{"formula": "B2 CaPd", "case": "(110) slab, 7.4 Å slab", "xc": "HISS", "E_vac − EF [eV]": 3.2}
{"formula": "CuC₂N₃", "sg": "Cmcm", "case": "Sn_Cu, 1/6 substitution", "xc": "mBEEF", "remark": "doubtful: it includes the strain energy of another functional's geometry", "substitution energy [eV]": 1.8}
{"formula": "Pb4Cd3Te2SSe4", "sg": "Cm", "xc": "r²SCAN", "remark": "doubtful: the cell and its end members may not have kept one structure", "energy relative to the composition-weighted average of Pb₄Cd₃S₃Se₄ and Pb₄Cd₃Te₃Se₄ in their Cm forms [meV/atom]": 5.987}
{"formula": "CdZnSnSe₄", "sg": "I4̄", "case": "Oᵢ[0], 35-site supercell", "xc": "DD-RSH-CAM", "calculated largest energy gap near the Fermi level [eV]": 2.198, "calculated E_LUMO − E_HOMO [eV]": 2.198}
{"formula": "Hg₆ZnSe₃Te₄", "sg": "Cm", "case": "V_Te[0] (site 1 of 4), 42-atom cell, μi = μi(pure element)", "xc": "GGA-PBEsol", "defect formation energy [eV]": 1.9}
{"formula": "Hf₂ZnC", "sg": "P6₃/mmc", "case": "P_C, 1/8 substitution", "xc": "optPBE-vdW", "density of states N(E) averaged over approximately EF ± 0.4 eV [states/eV per atom]": 0.606}
{"formula": "TaCo₄Al₃", "sg": "I4/mmm", "case": "Zn_Al (site 2 of 2), 1/12 substitution", "xc": "HSE", "density of states N(E) averaged over approximately EF ± 0.4 eV [states/eV per atom]": 0.280, "max. atomic spin moment ms [μ_B]": 1.147}
{"formula": "B20 OsSi", "xc": "r²SCAN", "remark": "doubtful: two programs disagree under PBEsol", "CBM effective mass [m0]": 2.29}
{"formula": "RbLiPbCl₆", "sg": "P312", "case": "(112̄0) slab, 6.6 Å slab", "xc": "HSE", "electron affinity χ [eV]": 5.4}
{"formula": "Hf3Pd2Al7", "sg": "C2/m", "case": "neutral Pd-on-Hf antisite (20-fold site), 36-atom cell", "xc": "GGA-PBEsol", "remark": "doubtful: it relaxed to a cell whose proportions differ from the given one's by over 8%", "density of states N(E) averaged over approximately EF ± 0.4 eV [states/eV per atom]": 0.392}
{"formula": "alpha-Cs3Sb2Cl9", "sg": "P-3m1", "case": "Cd substituting for Sb, 25% Cd", "xc": "r²SCAN", "length of lattice vector a [Å]": 7.527, "unit-cell edge length c [Å]": 9.278, "average of the 6 shortest interatomic distances from the doping site [Å]": 2.671, "atomic volume change ΔΩ/Ω0 [%]": -3.027}
{"formula": "AuAg", "sg": "P6̄m2", "xc": "r2SCAN+rVV10", "remark": "doubtful: it includes the strain energy of another functional's geometry", "formation enthalpy [eV atom⁻¹]": -0.1, "lab value": "Ag0.5Au0.5 (alloy, Fm-3m): formation enthalpy = -0.95 kcal/mol (solid solution)"}
{"formula": "ordered Ba₀.₅Sr₀.₂₅Ca₀.₂₅", "sg": "P4mm", "case": "Ba_Sr[0], 32-atom cell, μi = μi(pure element)", "xc": "HSE", "remark": "doubtful: it includes the strain energy of another functional's geometry", "defect formation energy [eV]": 0.1}
{"formula": "Fe₂PdNi₆", "sg": "C2/m", "case": "(001) slab, 14.3 Å slab", "xc": "LDA", "magnetic moment per atom [μ_B/atom]": 1.1}
{"formula": "CaMgNi₂In₄", "sg": "Amm2", "case": "(010) slab, 6.3 Å slab", "xc": "N12", "remark": "doubtful: it includes the strain energy of another functional's geometry", "γ_surf [J/m²]": 1.1}
{"formula": "In₄Te₂SeS", "sg": "R3m", "case": "Si_In (site 1 of 4), 1/16 substitution", "xc": "PBEsol+D3(BJ)", "calculated E_LUMO − E_HOMO [eV]": 0.000}
{"formula": "RhCoPt₂", "sg": "R3̄m", "xc": "PET-OMat-S (machine-learned potential)", "elastic tensor component C44 [GPa]": 86.53, "νH": 0.296, "isotropic aggregate VP [km s⁻¹]": 4.623, "aggregate shear-wave velocity VS [km s⁻¹]": 2.490, "Debye temperature ΘD from the average sound velocity [K]": 341.7}
{"formula": "Hf₂TiNbN₄", "sg": "I4̄m2", "case": "(100) slab, 8.8 Å slab", "xc": "r²SCAN", "calculated band-gap energy [eV]": 0.0}
{"formula": "LiFeHfTiO₆", "sg": "R3", "xc": "PBEsol+SOC", "max. atomic spin moment ms [μ_B]": 3.939, "magnitude of the largest atomic orbital magnetic moment [μ_B]": 0.016}
{"formula": "La₅Ge₂Te", "sg": "Fmmm", "xc": "LDA", "density of states N(E) averaged over approximately EF ± 0.4 eV [states/eV per atom]": 1.111}
{"formula": "CrGaSe3", "sg": "Cmc21", "case": "sheet, 1 layer", "xc": "HSE", "remark": "doubtful: the run may have ended in a false, metastable or unconverged electronic or spin state", "electron affinity χ [eV]": 4.9}
{"formula": "InGa6AlSb8", "sg": "P1", "case": "neutral Sb vacancy (site 3 of 8), 32-atom cell", "xc": "r²SCAN", "average outward displacement of the defect's nearest neighbors [Å]": -0.318, "largest host-atom relaxation distance [Å]": 1.136}
{"formula": "NiAgAl₂", "sg": "P4/mmm", "xc": "r²SCAN", "length of lattice vector a [Å]": 2.895, "unit-cell edge length c [Å]": 6.643, "mass density [g/cm^3]": 6.577, "mean nearest-neighbour (NN) spacing [Å]": 2.561, "minimum interatomic distance [Å]": 2.478}
{"formula": "Ti₂TaCu₆", "sg": "P6/mmm", "case": "Li_Cu, 16.7% Li-doped", "xc": "MS-B86bl", "density of states N(E) averaged over approximately EF ± 0.4 eV [states/eV per atom]": 0.596}
{"formula": "K₂HF", "sg": "R3̄m", "xc": "HSE", "formation enthalpy [eV atom⁻¹]": -1.5}
{"formula": "GeSi₅", "sg": "P6₃mc", "case": "V_Si[0] (site 3 of 5), Ge-rich environment, 48 atoms per supercell", "xc": "GGA-PBEsol", "remark": "doubtful: the cell, or its vacuum, may be too small for this result", "defect formation energy [eV]": 2.6}
{"formula": "TaWAs₂", "sg": "Amm2", "xc": "PET-OMAD-S (machine-learned potential)", "bulk modulus B [GPa]": 188}
{"formula": "Nb₃In", "sg": "P4/mmm", "xc": "GGA-PBEsol", "density of states N(E) averaged over approximately EF ± 0.4 eV [states/eV per atom]": 0.655}
{"formula": "Mg₉Si₅", "sg": "P6₃/m", "case": "In_Si (site 3 of 3), 1/10 substitution", "xc": "AM05", "remark": "doubtful: it includes the strain energy of another functional's geometry", "substitution energy [eV]": 0.4}
{"formula": "Cs₄PtO₄", "sg": "I4/m", "case": "(100) slab, 8.5 Å slab", "xc": "rVV10", "E_vac − EF [eV]": 2.1}
{"formula": "zircon ScVO₄", "xc": "DD-r2SCANH", "calculated largest energy gap near the Fermi level [eV]": 5.002, "calculated E_LUMO − E_HOMO [eV]": 5.002, "lab value": "optical gap = 3.49 eV (77 K, lowest band of the luminescence excitation spectrum)"}
{"formula": "ZnTiF₆", "sg": "P3̄1c", "xc": "GGA-PBEsol", "length of lattice vector a [Å]": 5.023, "unit-cell edge length c [Å]": 9.220}